First-principles data

* BaNb₅VO₁₆ in Amm2: PBE+U cell volume per atom 14 Å^3/atom
* MgGeN₂ (magnesium germanium nitride) in P3m1, uniaxially strained by +3% along [0001]: TPSS strain energy 5.828 meV atom⁻¹, tension-positive uniaxial stress 7.487 GPa
* zinc blende aluminum monophosphide in F4̄3m, at the lattice parameters of GaP: HSE06@PBE calculated band gap Eg 2.3 eV; vs measured: unstrained AlP (F-43m): band gap = 2.45 eV (300 K, indirect absorption edge)
* Sn₃GeO₈ in Cmmm: DFT (PBEsol) formation energy per atom -1.7 eV/atom
* CsCdI₂Br in Fmmm: DFT (PBEsol) cell volume per atom 38 Å^3/atom
* Sc₂V₂GeSi in P4mm, uniaxially strained by -2% along [100]: DFT (PBEsol) magnetization M 0.1 Bohr magnetons per atom
* Ni₆BSn₂ in P6̄2m: PBE+SOC calculated band gap Eg 0.0 eV
* Fe₅Ni₃ in Im3̄m: DFT (PBE) formation energy per atom 0.0 eV/atom
* TiNbCo₃Al₃ in R3̄m: DFT (PBEsol) calculated band gap Eg 0.0 eV
* CSi₅ in P3m1: DFT (PBEsol) bulk modulus 101 GPa
* ThRu₂Sn₂ in I4/mmm: DFT (PBEsol) single-crystal elastic constant C33 218.8 GPa, single-crystal elastic constant C44 39.08 GPa, Poisson's ratio (Voigt–Reuss–Hill average) 0.404
* CuGaSTe in I2₁2₁2₁, ε_biax = -2.4% in the (010) plane, all other strains zero: PET-OMAD-S (machine-learned potential) strain energy 11.66 meV atom⁻¹, half-trace of the in-plane stress tensor (compression negative) -3.688 GPa